Simulation summary

crystal	space group	experimental value	theory	remark	ΔEf [eV/atom]
vacancy-ordered double perovskite Rb2SnCl6	Fm-3m	formation enthalpy -1529 kJ/mol (powder, 298 K, solution calorimetry)	PBE	doubtful: it includes the strain energy of another functional's geometry	-1.52
SnGe4Si	I-4m2	-	PET-OMAD-S (machine-learned potential)	-	0.04